1. half-Heusler ScPtSb: r²SCAN+rVV10 mass density 9.47 g/cm3, ΔE vs. competing phases -250 meV/atom, crystal binding energy relative to isolated atoms 5.67 eV atom⁻¹
2. MgRh2H2 (magnesium rhodium hydride) [#139]: r2SCAN meta-GGA volume per atom 9.6 Å^3/atom
3. LiCaSb (lithium calcium antimonide) [#62]: r²SCAN+rVV10 calculated minimum direct band gap 0.94 eV
4. Ba-Mn-Sn compound BaMnSn [#129]: r²SCAN+rVV10 formation energy -0.55 eV atom⁻¹
5. Ca2ZnN2 (calcium zinc nitride) [#139]: r²SCAN+rVV10 volume per atom 15.8 Å^3/atom [expt.: volume 16.26 Å³/atom (diffraction)]
6. Ga2Te11(NH2)2 [#1]: HSE06+D3 calculated minimum direct band gap 1.44 eV, mass density 5.75 g/cm3, ΔE vs. competing phases 32 meV/atom
7. CsGeI3 [#160]: an optimally tuned hybrid (PBE-based, with a spin-orbit correction) calculated Eg^dir − Eg (optimally tuned hybrid) 0.00 eV
8. Zr5Os [C2/m]: DFT (PBEsol) Allen–Dynes logarithmic average frequency 13.8 meV, intrinsic London penetration depth 65 nm, ξ_clean 33 nm, Fermi-surface variation of the superconducting energy gap Δ 25 %, electron–phonon coupling constant times mean square phonon energy 209 meV²
9. antiperovskite Sc3InB [Pm-3m]: DFT-LDA formation energy -0.42 eV atom⁻¹
10. LiYRuH6 (lithium yttrium ruthenium hydride) [#216]: r2SCAN meta-GGA ε∞ 5.11, lowest zone-center optical phonon frequency 180 cm⁻¹, maximum zone-center phonon frequency with LO-TO splitting 1924 cm⁻¹, mean polar phonon frequency 185 cm⁻¹
11. Na4Ga3N3 [P3m1]: r2SCAN meta-GGA highest magnetic moment on any atom 0.10 μ_B, saturation magnetization 0.02 T, absolute value of the spin polarization at EF 6 %
12. La2Th3Al3C (lanthanum thorium aluminum carbide) [#193]: r²SCAN+rVV10 volume per atom 26.3 Å^3/atom
13. TaNbO5 (tantalum niobium oxide) [#139]: r2SCAN meta-GGA volume per atom 14.2 Å^3/atom
14. BaGa2Te4 [I422]: Slack's formula on r²SCAN+rVV10's elastic constants phonon thermal conductivity at T = 300 K (Slack model) 2.7 W/(m K)
15. BiMnSe2I [#12]: HSE06 hybrid DFT calculated minimum direct band gap 2.18 eV
16. CaH2 [P63/mmc]: HSE06+D3 formation energy -0.43 eV atom⁻¹ [expt.: CaH2 (Pnma): formation enthalpy -186.2 kJ/mol (298 K)]
17. NaYS2 (sodium yttrium sulfide) [#166]: r2SCAN meta-GGA electron density-of-states effective mass 1.45 m0, m*e along the lightest axis 0.52 m0, heaviest principal electron mass 0.74 m0, interband spacing to the next-higher band at the electron band edge 3.05 eV, hole density-of-states effective mass 2.26 m0, smallest principal effective mass of holes 0.92 m0
18. Tl2O (thallium oxide) [#194]: DD-r²SCANH with spin-orbit coupling DD-r²SCANH Eg(min. direct) − Eg(fundamental) 0.45 eV
19. KNaMgGeO4 [#7]: r2SCAN meta-GGA position of the strongest Raman peak 784 cm⁻¹, dS/dΩ of the strongest Raman line with ω > 50 cm⁻¹ 27.4 10⁻⁹ per cm and steradian, total Raman efficiency S_tot for shifts above 50 cm⁻¹ without LO lines 97.6 10⁻⁹ per cm and steradian, integrated intensity of the dominant Raman line normalised to the sum over all lines above 50 cm⁻¹ (LO lines excluded) 28 %, frequency of the highest optical mode at q = 0 neglecting LO–TO splitting 801 cm⁻¹
20. TaI3F6 [P1]: r²SCAN+rVV10 mass density 4.68 g/cm3, ΔE vs. competing phases 26 meV/atom, crystal binding energy relative to isolated atoms 4.08 eV atom⁻¹
21. SrPd2Be2 [I4/mmm], wavelength: 633, thickness: 10: DFT (PBEsol) CIE b* 16, CIE 1976 a,b chroma 16, solar absorptance of a flat surface 34 %, T_vis (daylight, 10 nm thick film) 37 %, hyperbolic window width ΔE 0.33 eV, polarization contrast in reflectance at 633 nm 7 points
22. cubic CdO2 [#205]: HSE06 hybrid DFT volume per atom 12.5 Å^3/atom
23. Zr-Tc-Ag compound Zr2TcAg [#123]: DFT (PBE) formation energy -0.27 eV atom⁻¹
24. FeNiP4 (iron nickel phosphide) [#4]: HSE06 hybrid DFT calculated energy band gap 1.02 eV
25. Ba(N3)Cl [P21/m]: r2SCAN meta-GGA (remark: without LO-TO splitting) highest phonon wavenumber at q = 0 (without LO–TO splitting) 2142 cm⁻¹
26. InTa2S4 (indium tantalum sulfide) [#166]: r²SCAN+rVV10 volume per atom 20.2 Å^3/atom
27. Th3Tc2Ge3 [Cmcm]: r2SCAN meta-GGA net magnetic moment μ 0.00 μB per atom
28. CaZn3Ga2 [Cmmm]: r2SCAN meta-GGA volume per atom 17.9 Å^3/atom
29. TlCdBrF2 [#99]: rev-vdW-DF2 volume per atom 24.2 Å^3/atom
30. LiN (lithium nitride) [#119]: r2SCAN meta-GGA formation energy -0.37 eV atom⁻¹
31. Pb2BeO3 (lead beryllium oxide) [#155]: r2SCAN meta-GGA formation energy -1.71 eV atom⁻¹
32. LuTiN2 (lutetium titanium nitride) [#166]: r2SCAN meta-GGA shear modulus 175.5 GPa, Young's modulus of elasticity 422 GPa